Simulation summary

Q: What does DFT-r2SCAN give for LiHgMnF6 (C2/c, #15)?
A: The largest atomic spin magnetic moment is 3.740 μ_B.

Q: What does HSEsol give for Na3GdBr6 (R3, #146) (+0.75% [0001] uniaxial strain)?
A: The largest atomic spin magnetic moment is 6.870 μ_B.

Q: What does LDA+U give for Ni2HfTiO6 (R3) (+1.6% biaxial strain in the (0001) plane)?
A: The largest atomic spin magnetic moment is 1.703 μ_B.

Q: What does DFT-PBE give for Cu6MnO8 (R-3m, #166) (with the lattice vectors of Ni6MnO8) (remark: doubtful)?
A: The largest atomic spin magnetic moment is 2.381 μ_B.

Task: estimate the DFT-PBEsol result for MnCd2S3 (I-4m2, #119) (with the lattice vectors of MnHg2S3).
Answer: largest atomic spin magnetic moment 3.863 μ_B

Q: What does DFT-PBEsol give for TiNbO4 (Pca21, #29) ((100)-plane biaxial strain: -3.6%, cell clamped out of plane)?
A: The largest atomic spin magnetic moment is 0.001 μ_B.

Q: What does DFT-r2SCAN give for TiSi2 (Fm-3m) (remark: doubtful)?
A: The largest atomic spin magnetic moment is 0.592 μ_B.

Task: estimate the DFT-PBEsol result for Sr2NiMoO6 (Fm-3m, #225) ([001]–[110] shear strain: +1.5%) (remark: doubtful).
Answer: largest atomic spin magnetic moment 1.553 μ_B and strain energy 0.653 meV per atom
As measured, unstrained Sr2NiMoO6 (I4/m) has an ordered moment of 1.88 μB (for Ni, 20 K, neutron powder diffraction).

Q: What does DFT (LDA) give for CoNiO2 (P2/m, #10) (biaxially strained by -2.4% in the (001) plane)?
A: The largest atomic spin magnetic moment is 2.198 μ_B, the strain energy is 14.40 meV per atom and the mean in-plane stress σ_∥ (positive = tensile) is -12.04 GPa.

Q: What does PBE+U give for NaCoFeF6 (P42nm)?
A: The largest atomic spin magnetic moment is 4.420 μ_B.

Task: estimate the PBE+U result for SrLu2Mn2O7 (C2/m, #12).
Answer: largest atomic spin magnetic moment 3.970 μ_B

Task: estimate the DFT-PBE result for CsNiP3O9 (R3, #146).
Answer: largest atomic spin magnetic moment 1.651 μ_B